SevenNet-l3i5 (machine-learned potential) run on tungsten monophosphide (P6̄m2), +1% uniaxial deformation along [112̄0] finished: average volume per atom = 15 A^3/atom; vs experiment: unstrained WP (Pnma): volume 14.39 Å³/atom (diffraction)
PET-OMat-S (machine-learned potential) run on FeRu (P4/nmm) finished: average volume per atom = 13 A^3/atom
DFT-PBEsol run on Sr₂ZrHfO₆ (Amm2), under 2 GPa finished: average volume per atom = 14 A^3/atom
DFT-PBEsol run on TiWRh₂ (P4/mmm), +1.6% equibiaxial strain in (001) finished: average volume per atom = 15 A^3/atom
DFT-r2SCAN run on PbGeSi₄N₈ (Pm) finished: average volume per atom = 12 A^3/atom
PET-MAD-S 1.6 (machine-learned potential) run on ScYAl₂O₆ (R32), under 3 GPa finished: average volume per atom = 10 A^3/atom
SevenNet-0 (machine-learned potential) run on titanium(II) selenide (Pnma), +1.6% uniaxial deformation along [100] finished: average volume per atom = 18 A^3/atom; vs experiment: unstrained TiSe (Pnma): volume 17.56 Å³/atom (diffraction)
vdW-DF run on Nb3W4Mo (Cmm2), +2% biaxial strain in the (001) plane finished: average volume per atom = 18 A^3/atom
PBE+U run on CuFeZr2F11 (C2/m) finished: average volume per atom = 15 A^3/atom
DFT-r2SCAN run on cadmium gallium sulfide (Fd3̄m) finished: average volume per atom = 20 A^3/atom; vs experiment: CdGa2S4 (I-4): volume 22.37 Å³/atom (diffraction)
DFT-PBE run on CdZn₅S₆ (Cm), +2.4% equibiaxial strain in (100) finished: average volume per atom = 22 A^3/atom
PBE+D3(BJ) run on WMo₃S₄Se₄ (Cm) finished: average volume per atom = 19 A^3/atom